Q: What does r2SCAN meta-GGA give for RhTa5 (Cmmm, orthorhombic)?
A: The atomic volume is 17 A^3/atom.

Task: estimate the r2SCAN meta-GGA result for C2SeTh2 (C2/c, monoclinic).
Answer: atomic volume 20 A^3/atom

Q: What does r2SCAN meta-GGA give for FeO4Ta (I4_1md, tetragonal)?
A: The atomic volume is 11 A^3/atom.

Q: What does DFT-LDA give for ScZnGa2 (P4/mmm)?
A: The atomic volume is 16 A^3/atom.

Task: estimate the r2SCAN+rVV10 result for ordered Mg0.75Cd0.25S (Cmmm, orthorhombic).
Answer: atomic volume 18 A^3/atom

Task: estimate the r2SCAN meta-GGA result for Na2ZrTeO6 (R-3).
Answer: atomic volume 12 A^3/atom

Q: What does r2SCAN+rVV10 give for alpha-AlNaO2 (R-3m, rhombohedral)?
A: The atomic volume is 9 A^3/atom.

In the lab, B3Ca4LiN6 (Im-3m) shows a volume of 12.86 Å³/atom (diffraction).
Q: What does r2SCAN meta-GGA give for B3Ca4LiN6 (Im-3m, cubic)?
A: The atomic volume is 13 A^3/atom.

Q: What does r2SCAN+U give for MoO32W7Zn16 (C2, monoclinic)?
A: The atomic volume is 13 A^3/atom.

Q: What does r2SCAN+rVV10 give for In2(CN2)3 (R-3c)?
A: The atomic volume is 14 A^3/atom.

Task: estimate the vdW-DF3-opt2 result for Pb2Bi2Te5 (P-3m1).
Answer: atomic volume 35 A^3/atom

Task: estimate the r2SCAN meta-GGA result for Fe4Ge2Lu (Pnnm, orthorhombic) (non-spin-polarized).
Answer: atomic volume 13 A^3/atom